{"compound": "tetragonal CdTlAg4La2", "space_group": "P4/mmm", "system": "+1.8% [001]/[110] shear strain", "method": "r²SCAN", "near-Fermi-level density of states (DOS, window half-width ≈ 0.2 eV) [states/eV per atom]": 0.650, "elastic strain energy [meV/atom]": 0.366, "shear stress τ [GPa]": 0.242}
{"compound": "Li4AgBr5", "space_group": "I4/mmm", "system": "at 1 GPa", "method": "PBE", "effective mass of electrons [m_e]": 0.39}
{"compound": "L12 PdAu3", "space_group": "Pm-3m", "method": "PBEsol", "bulk modulus B [GPa]": 183}
{"compound": "tetragonal Al2NiRu", "space_group": "P4/mmm", "system": "(001) plane strained biaxially by +1.5%", "method": "PET-OMat-S (machine-learned potential)", "V/N [Å³/atom]": 13.1}
{"compound": "rhombohedral AlYN2", "space_group": "R-3m", "method": "PBEsol", "stiffness matrix element C13 [GPa]": 97.35, "stiffness matrix element C33 [GPa]": 418.9, "stiffness matrix element C44 [GPa]": 107.8}
{"compound": "tetragonal HfAl2BaO6", "space_group": "P4/mmm", "method": "PBE", "V/N [Å³/atom]": 10.7}
{"compound": "monoclinic Al2Y5LaO12", "space_group": "Cm", "method": "LDA", "effective mass of electrons [m_e]": 0.49}
{"compound": "tetragonal InNi2La2", "space_group": "P4/mbm", "system": "+3.38% [100]/[001] shear strain", "method": "r²SCAN", "near-Fermi-level density of states (DOS, window half-width ≈ 0.2 eV) [states/eV per atom]": 0.665, "elastic strain energy [meV/atom]": 2.957, "shear stress τ [GPa]": 1.242}
{"compound": "rhombohedral Au3LiO2", "space_group": "R-3m", "method": "HSE06", "calculated direct band gap [eV]": 2.021}
{"compound": "rhombohedral ScY3O6", "space_group": "R3", "method": "PBE0", "calculated band gap [eV]": 6.86}
{"compound": "trigonal ordered W0.75Mo0.25N", "space_group": "P3m1", "method": "PBEsol", "near-Fermi-level density of states (DOS, window half-width ≈ 0.2 eV) [states/eV per atom]": 0.658}
{"compound": "Mg5ZnO6", "space_group": "Cmmm", "system": "+0.5% biaxial strain in the (001) plane", "method": "PBEsol", "frequency of the lowest Γ-point optical mode (negative values denote imaginary frequencies) [cm⁻¹]": 167.3, "direction-averaged optical dielectric constant": 3.514, "n∞ (orientational average)": 1.875}
{"compound": "cubic ordered Mg0.5Zn0.5", "space_group": "Pm-3m", "method": "AM05", "near-Fermi-level density of states (DOS, window half-width ≈ 0.2 eV) [states/eV per atom]": 0.318, "⟨vF⟩ [10⁵ m/s]": 12.88}
{"compound": "xenotime YPO4", "system": "+2.25% [100]/[001] shear strain", "method": "r²SCAN", "elastic strain energy [meV/atom]": 1.457, "shear stress τ [GPa]": 1.733}
{"compound": "hexagonal Cu5Ca", "space_group": "P6/mmm", "system": "(0001) biaxial strain, ε∥ = +1.5%, ε⊥ = 0", "method": "PBEsol", "near-Fermi-level density of states (DOS, window half-width ≈ 0.2 eV) [states/eV per atom]": 0.425, "⟨σ∥⟩ (tension positive) [GPa]": 2.894}
{"compound": "rhombohedral MgSnSTe", "space_group": "R3m", "system": "(0001) biaxial strain, ε∥ = -1.5%, ε⊥ = 0", "method": "rev-vdW-DF2", "remark": "doubtful: the gap is so narrow that the bands may be crossed or inverted", "calculated direct band gap [eV]": 0.890}
{"compound": "AgH4GaO4", "space_group": "P2/m", "system": "at 2 GPa", "method": "PBE+D3(BJ)", "V/N [Å³/atom]": 8.7}
{"compound": "cubic Li4Nb3Ti", "space_group": "Im-3m", "method": "PBEsol", "remark": "without LO-TO splitting", "ω_max(Γ) [cm⁻¹]": 486}
{"compound": "monoclinic ordered W0.5Mo0.5Se1.75Te0.25", "space_group": "Pm", "system": "(100) plane strained biaxially by +1.5%", "method": "rev-vdW-DF2", "V/N [Å³/atom]": 21.7}
{"compound": "orthorhombic PbMg", "space_group": "Pmma", "system": "(001) biaxial strain, ε∥ = +3%, ε⊥ = 0", "method": "PBE", "⟨vF⟩ [10⁵ m/s]": 10.60, "⟨σ∥⟩ (tension positive) [GPa]": 2.049}
{"compound": "tetragonal ordered AlP0.25As0.25Sb0.5", "space_group": "I-4", "method": "MACE-MPA-0 (machine-learned potential)", "stiffness matrix element C44 [GPa]": 43.51, "Poisson's ratio (Voigt–Reuss–Hill average)": 0.290, "Vickers hardness (empirical model) [GPa]": 4.876, "longitudinal wave speed cL in a polycrystal [km s⁻¹]": 5.404, "speed of sound (shear waves, polycrystal) [km s⁻¹]": 2.939, "Debye temperature (elastic) [K]": 332.1}
{"compound": "NaCl-type CuO", "method": "PBEsol", "bulk modulus B [GPa]": 207}
{"compound": "γ-Co2SiO4", "experiment": "Co2SiO4 (Pnma): volume = 10.51 Å³/atom (2 K, diffraction)", "method": "PET-OMat-S (machine-learned potential)", "V/N [Å³/atom]": 9.8}
{"compound": "VMoC2", "space_group": "P4/mmm", "method": "PBE", "near-Fermi-level density of states (DOS, window half-width ≈ 0.2 eV) [states/eV per atom]": 0.573, "⟨vF⟩ [10⁵ m/s]": 5.240}